DFT results

r²SCAN gives CdAg₂Li [Fm-3m] (on the lattice of MgAg2Cd) a near-Fermi-level density of states (DOS, window half-width ≈ 0.2 eV) of 0.296 states/eV per atom and a mean Fermi velocity ⟨v_F⟩ of 12.13 10⁵ m/s. MEAM (force field) gives CoFeMn₂ [Pmmm] (+1% biaxial strain in the (001) plane) (remark: doubtful: it relaxed to a cell whose proportions differ from the given one's by over 8%) a strain energy of 2.156 meV per atom and an average of the two in-plane principal stresses (tension taken as positive) of 2.869 GPa. PBEsol predicts that Ga₃P₂As [P3m1] (-1.6% biaxial strain in the (0001) plane) has a V/N of 20.4 Å^3/atom. PBEsol gives NbAs [I4₁md] (+2.4% uniaxial strain along [001]) a unit-cell parameter a of 3.416 Å, a c of 11.87 Å, a ρ of 8.049 g cm⁻³, an average distance from each atom to its closest neighbor of 2.610 Å, a shortest bond length from As to its first coordination sphere of 2.610 Å and a distance from arsenic to the furthest atom in its first coordination sphere of 2.615 Å. In the lab, unstrained NbAs (I41md) shows a = 3.452, c = 11.68 Å (diffraction). In the lab, unstrained NbAs (tetragonal, I41md) shows a density of 7.93 g/cm³. HSE06@PBE predicts that SnCaCs₂Br₆ [P4/mmm] (at 0.5 GPa) has a calculated minimum direct band gap of 1.698 eV. PBE gives Sn₂BiKO₆ [Amm2] (+2% uniaxial strain along [010], other dimensions held) an average distance from each atom to its closest neighbor of 2.168 Å, a shortest bond length from K to its first coordination sphere of 2.957 Å and a distance from potassium to the furthest atom in its first coordination sphere of 3.608 Å. r2SCAN+D3(BJ)-ATM gives TaC [P6₃/mmc] a formation energy of -0.58 eV/atom. Experimentally, TaC (NaCl type, Fm-3m) has a formation enthalpy of -34.2 kcal/mol (298 K). PBE predicts that Ca3ZnO4 [R-3m] has a lowest optical-branch frequency at the BZ center (negative for an imaginary mode) of 66.83 cm⁻¹, an average electronic part of the relative permittivity of 4.161, a n_∞ (orientational average) of 2.040 and a signed birefringence (n_ε − n_ω) of -0.039. PBE gives TaGaSe₄ [Cmmm] a ρ of 6.355 g cm⁻³, an average distance from each atom to its closest neighbor of 2.535 Å, a unit-cell parameter a of 8.600 Å, a unit-cell edge length b of 9.350 Å, a c of 3.682 Å and an average of the 6 shortest interatomic distances from the Ga site of 2.629 Å. PBEsol predicts that Sn₄Ge₂SeTe₅ [P3m1] (-1.5% biaxial strain in the (0001) plane) has a V/N of 28.2 Å^3/atom. MACE-MPA-0 (machine-learned potential) gives ordered Mg₀.₅Hg₀.₅Se₅ [C2/m] (remark: doubtful: it includes the strain energy of another functional's geometry) a formation energy of -0.01 eV/atom. rev-vdW-DF2 gives TiSSe [P3m1] (on the lattice of HfSSe) a bulk modulus B_0 of 16 GPa. PBE gives AuMg₂Ge [F-43m] a near-Fermi-level density of states (DOS, window half-width ≈ 0.2 eV) of 0.509 states/eV per atom and a mean Fermi velocity ⟨v_F⟩ of 8.220 10⁵ m/s. r²SCAN predicts that a sheet of Sc2Se2Te (on the lattice of Ga2Se2Te) has a valence band maximum below the vacuum level of 5.40 eV. r²SCAN gives TiSc₃O₆ [P-62m] a near-Fermi-level density of states (DOS, window half-width ≈ 0.2 eV) of 0.434 states/eV per atom, a spin polarisation in the vicinity of the Fermi level of 64.05 % and a largest single-site spin moment (m_max) of 0.533 Bohr magnetons. revTPSS gives InMg [P4/mmm] (-2% biaxial strain in the (110) plane) (remark: doubtful) a strain energy of 6.891 meV per atom.